Computed values

crystal & symmetry & case & measured & method & remark & result \\
\hline
TiCs$_2$TeO$_6$ & Fm-3m & - & - & mBJ & - & strong optical absorption onset E$_{onset}$ at 10 μm⁻¹ 2.558 eV; reflectance at 589 nm 22.66 %; optical constant n at 589 nm 2.803; imaginary part of the refractive index at 589 nm 0.185; optical constant n at 193 nm 1.838; imaginary part of the refractive index at 193 nm 0.934 \\
CaNbNO2 & P4mm & - & - & DFT-HSE06 & - & theoretical direct band gap 3.426 eV \\
PN$_2$Cl$_5$ & P1 & - & - & rVV10 & doubtful & electron band mass 2.56 mₑ \\
BaGeAs$_2$O$_8$ & C2/m & - & - & G0W0+BSE & - & lowest direct exciton binding energy 0.757 eV; energy of the lowest optically active exciton 5.366 eV; n at 589 nm including e–h interaction 1.799 \\
Ca5Se4Te & I4/m & - & - & DFT-HSE06 & - & theoretical band-gap energy 2.8 eV \\
TiRhCu2Al8 & P422 & - & - & PET-OMat-S (machine-learned potential) & - & bulk elastic modulus 98 GPa \\
GaCoRuHf & F-43m & - & - & PET-OMat-S (machine-learned potential) & without LO-TO splitting & highest phonon wavenumber at q = 0 (without LO–TO splitting) 213 1/cm \\
Lu2S2O6ClF & Pm & - & - & DFT-PBEsol & - & average high-frequency dielectric constant 2.897; n$_{avg}$ (long-wavelength limit, mean over directions) 1.702 \\
AuGeP & R3m & - & - & PET-OMAD-S (machine-learned potential) & - & elastic constant C$_{44}$ 12.02 GPa; Poisson's ratio from the Hill-averaged bulk and shear moduli 0.327; longitudinal sound velocity v$_l$ (polycrystalline) 3.751 km s⁻¹; polycrystalline transverse sound velocity 1.903 km s⁻¹; Debye temperature (elastic) 229.3 K \\
Ga$_2$Fe$_2$YC & P4/mmm & - & - & DFT-PBEsol & - & elastic constant C$_{33}$ 253.6 GPa; elastic constant C$_{44}$ 106.6 GPa; Poisson's ratio from the Hill-averaged bulk and shear moduli 0.223; longitudinal sound velocity v$_l$ (polycrystalline) 6.633 km s⁻¹; polycrystalline transverse sound velocity 3.962 km s⁻¹; Debye temperature (elastic) 552.5 K \\
Tl$_2$Ga$_2$In$_3$P$_7$ & R3m & - & - & MS1 & - & electron band mass 0.04 mₑ \\
Cs2HfBr2I4 & C2/m & - & - & DFT-r2SCAN & doubtful & reciprocal of the direction-averaged inverse hole effective mass 0.920 mₑ \\
Ta2Mo3Ni & R-3m & - & - & DFT-r2SCAN & - & density ρ 12.40 g/cm^3; average nearest-neighbor distance 2.686 angstrom; a 5.059 angstrom; lattice constant c 12.84 angstrom; Mo-site bond length averaged over the 6 nearest neighbours 2.550 angstrom \\
Rb$_5$CsCl$_2$Br$_4$ & C2/m & - & - & DFT-HSE06 & - & theoretical band-gap energy 5.5 eV \\
PdP$_2$ & C2/c & - & density = 5.631 g/cm³ (monoclinic, single crystal, X-ray density, single-crystal X-ray diffraction) & DFT-r2SCAN & - & density ρ 5.524 g/cm^3; average nearest-neighbor distance 2.258 angstrom; a 6.892 angstrom; unit-cell edge length b 5.865 angstrom; lattice constant c 5.886 angstrom; ∠(a, c) of the conventional cell 121.7 degrees \\
NbSe$_2$H & R3m & in the unit cell of NbS$_2$H & - & DSH & - & theoretical band-gap energy 1.4 eV \\
AlLa$_2$CaO & P4/mmm & - & - & HSE12s & - & mean atomic volume 25 Å³/atom \\
In$_4$Ag$_2$Ni & R-3m & - & - & DFT-HSE06 & - & lowest optical phonon frequency at Γ (imaginary shown as negative) 58.95 1/cm \\
LuBiO3 & R3c & - & - & HSE06+BSE & - & n at 589 nm including e–h interaction 2.471 \\
AlCuRh$_2$ & P4mm & - & - & DFT (LDA) & - & formation energy per atom -0.3 eV per atom \\
TiBaLi$_2$O$_4$ & I-42m & [001] axis strained by +1.5%, remaining dimensions unchanged & - & HSE06+BSE & - & lowest direct exciton binding energy 1.590 eV; energy of the lowest optically active exciton 4.883 eV; n at 589 nm including e–h interaction 2.017 \\
Sn$_2$CuAu$_2$Ni & Immm & uniaxially strained by +1.5% along [001] & - & DFT-r2SCAN & - & lowest optical phonon frequency at Γ (imaginary shown as negative) 50.48 1/cm \\
CoIrMoW & Pmmm & - & - & DFT-HSE06 & without LO-TO splitting & highest phonon wavenumber at q = 0 (without LO–TO splitting) 238 1/cm \\
BN & F-43m & +0.5% biaxial strain in the (111) plane & unstrained BN (zinc blende, F-43m): highest zone-centre phonon = 1055 cm⁻¹ (UV Raman) & DFT-r2SCAN & without LO-TO splitting & highest phonon wavenumber at q = 0 (without LO–TO splitting) 1041 1/cm \\